DFT results

According to WC, NaMgAs in P4/nmm, tetragonal (biaxially strained by -2.25% in the (001) plane) has a volume per atom of 22.4 Å3/atom. Experiment gives unstrained NaMgAs (P4/nmm) a volume of 23.18 Å³/atom (diffraction).
At the PBEsol+U level, wurtzite CuI in P63mc shows a volume per atom of 26.5 Å3/atom. Experiment gives CuI (P63mc) a volume of 28.51 Å³/atom (diffraction).
At the MACE-MPA-0 (machine-learned potential) level, CaCdPd5Zn5 in P3m1 shows a volume per atom of 18.0 Å3/atom.
At the LDA level, Pb$_2$MgMoO$_6$ in I4/m, tetragonal (biaxially strained by -1% in the (001) plane) shows a volume per atom of 12.1 Å3/atom.
According to PBEsol, ordered Ge$_{0.375}$Si$_{0.625}$ in Amm2, orthorhombic (biaxially strained by +3% in the (001) plane) has a volume per atom of 21.6 Å3/atom.
According to TPSS, B4 magnesium oxide has a volume per atom of 12.0 Å3/atom. As measured, MgO (Fm-3m) has a volume of 9.35 Å³/atom (300 K, diffraction).
According to PBEsol, MgCdAsCl in P$\bar{6}$m2, hexagonal has a volume per atom of 25.0 Å3/atom.
At the r²SCAN level, zinc-blende BP in F-43m (+3% uniaxial strain along [111]) shows a volume per atom of 12.0 Å3/atom. Experimentally, unstrained BP (F-43m) has a volume of 11.68 Å³/atom (diffraction).
According to CHGNet 0.3.0 (machine-learned potential), Ga4Al3PAs6 in R3m (at 6 GPa) has a volume per atom of 21.3 Å3/atom.
According to PET-MAD-S 1.6 (machine-learned potential), wurtzite GaP in P63mc (+4.5% biaxial strain in the (11-20) plane) has a volume per atom of 21.7 Å3/atom. In the lab, unstrained GaP (F-43m) shows a volume of 20.24 Å³/atom (diffraction).
According to LDA, Ga$_2$Al$_5$ in C2/m, monoclinic has a volume per atom of 16.1 Å3/atom.
At the PBE level, GeSi$_2$C$_3$ in P3m1, trigonal shows a volume per atom of 11.1 Å3/atom.
At the PBE level, Ru$_2$CoNiSi$_8$ in P4mm, tetragonal (at 3 gigapascals) shows a volume per atom of 13.8 Å3/atom.
At the LDA level, CdZnSn$_2$O$_6$ in R3, rhombohedral (-1% strain applied along the [11$\bar{2}$0] axis) shows a volume per atom of 11.9 Å3/atom.
At the PBE level, ordered Ta$_{0.5}$Nb$_{0.5}$N in P3m1, trigonal shows a volume per atom of 13.2 Å3/atom.
At the rSCAN level, LiHg2Si2 in P4/mbm shows a volume per atom of 19.7 Å3/atom.
According to PET-OMAD-S (machine-learned potential), Ta$_2$VSi$_3$C$_6$ in P3m1, trigonal has a volume per atom of 11.7 Å3/atom.
At the rev-vdW-DF2 level, Ga$_2$Al$_2$PAs$_3$ in P$\bar{4}$m2, tetragonal shows a volume per atom of 22.9 Å3/atom.
According to PBEsol, Nb$_3$V$_2$N$_5$ in I4/mmm, tetragonal (biaxially strained by -1.5% in the (001) plane) has a volume per atom of 9.6 Å3/atom.
According to PET-OMAD-S (machine-learned potential), VNbCB in R3m, rhombohedral has a volume per atom of 10.3 Å3/atom.
According to rigid-ion Morse (force field), tetragonal perovskite barium titanate (biaxially strained by +2% in the (001) plane) (remark: doubtful) has a volume per atom of 13.1 Å3/atom. When unstrained BaTiO3 (P4mm) is measured, the volume is 12.86 Å³/atom (diffraction).
According to SevenNet-0+D3(BJ) (machine-learned potential), ordered Zr$_{0.25}$Ti$_{0.75}$O$_2$ in Cm, monoclinic (biaxially strained by +1.5% in the (010) plane) has a volume per atom of 12.6 Å3/atom.
According to PET-OMAD-S (machine-learned potential), Cu$_3$Se$_2$Te in P3m1, trigonal (biaxially strained by +2% in the (0001) plane) has a volume per atom of 20.9 Å3/atom.
At the PBEsol level, WMoC in Pnc2, orthorhombic (+2% strain applied along the [100] axis) shows a volume per atom of 12.4 Å3/atom.
At the MACE-MPA-0 (machine-learned potential) level, SrHf$_3$O$_6$ in P4/mmm, tetragonal shows a volume per atom of 13.9 Å3/atom.
At the PBEsol level, magnesium metasilicate in C2/m, monoclinic shows a volume per atom of 9.2 Å3/atom. In the lab, MgSiO3 (Pbca) shows a volume of 10.39 Å³/atom (diffraction).
According to PET-OMat-S (machine-learned potential), CoNi2GeAl2 in P4mm (-1.2% uniaxial strain along [110]) has a volume per atom of 12.1 Å3/atom.
At the PET-MAD-S 1.6 (machine-learned potential) level, SrTaNb$_2$O$_6$ in Amm2, orthorhombic shows a volume per atom of 12.7 Å3/atom.
At the MACE-MPA-0 (machine-learned potential) level, MnNiF4 in Cmmm (+0.75% biaxial strain in the (100) plane) shows a volume per atom of 13.0 Å3/atom.
At the optB88-vdW level, LaIrSi$_3$ in I4mm, tetragonal (biaxially strained by -3% in the (001) plane) shows a volume per atom of 17.9 Å3/atom. When unstrained LaIrSi3 (I4mm) is measured, the volume is 18.04 Å³/atom (diffraction).
At the PBEsol level, GeScBiTe4 in I-4m2 (+1% uniaxial strain along [001]) shows a volume per atom of 30.9 Å3/atom.
According to PBEsol, CuCo$_2$InO$_4$ in C2/m, monoclinic (biaxially strained by +2% in the (001) plane) has a volume per atom of 10.9 Å3/atom.